First-principles data

| Crystal | Space group | System | Functional | E_f [eV atom⁻¹] | expt. |
|---|---|---|---|---|---|
| BaAg2GeS4 | I-42m | - | DFT-r2SCAN | -0.93 | - |
| IrNiTa | P21/m | - | DFT-r2SCAN | -0.47 | - |
| Co8K7O16 | P4mm | - | r2SCAN+U | -1.36 | - |
| RbYO2 | R-3m | - | DFT-r2SCAN | -2.96 | - |
| Ba2ZnWO6 | P63mc | - | DFT-r2SCAN | -2.67 | - |
| MnBaSi2O6 | P21 | - | r2SCAN+U | -2.95 | - |
| matlockite-type PrOCl | - | - | DFT-r2SCAN | -3.39 | formation enthalpy -1014 kJ/mol, or -3.502 eV/atom (powder, average of published experimental values) |
| Ti2CoH6 | Fm-3m | - | DFT-r2SCAN | -0.25 | - |
| NaFeSn2O6 | Pm | - | r2SCAN+U | -1.86 | - |
| CuRh2 | P-3m1 | - | DFT-PBE | 0.05 | - |
| Sn2Hf5Te2S10 | C2/m | non-spin-polarized | r2SCAN+rVV10 | -1.42 | - |
| CuNaO2 | C2/m | - | DFT-r2SCAN | -1.16 | - |
| beta-GaSe | - | - | DFT-PBE | -0.59 | GaSe (phase not stated): formation enthalpy -35 kcal/mol (298 K, combustion calorimetry) |
| Au6FeCe | Fm-3m | - | DFT-PBE | -0.05 | - |
| TcMoN10Cl5 | Pm | - | DFT-r2SCAN | -0.39 | - |
| Y2LiC | P-3m1 | - | DFT-r2SCAN | -0.27 | - |
| Ru2Si | Pnma | - | DFT-r2SCAN | -0.40 | - |
| Ni2Mg4LiSb3 | P3m1 | non-spin-polarized | DFT-r2SCAN | -0.29 | - |
| TlK2Cl3 | Cmmm | - | PBE0 | -1.70 | - |
| NaB2F7 | Cmcm | - | DFT-PBE | -2.90 | - |
| NiBe5B | P4/mmm | - | DFT-r2SCAN | -0.13 | - |
| IrMoSi | Pnma | - | DFT-PBE | -0.52 | - |
| Gd6SiS7 | R3 | - | DFT-r2SCAN | -2.09 | - |
| YCrBr | P-3m1 | - | r2SCAN+rVV10 | -0.86 | - |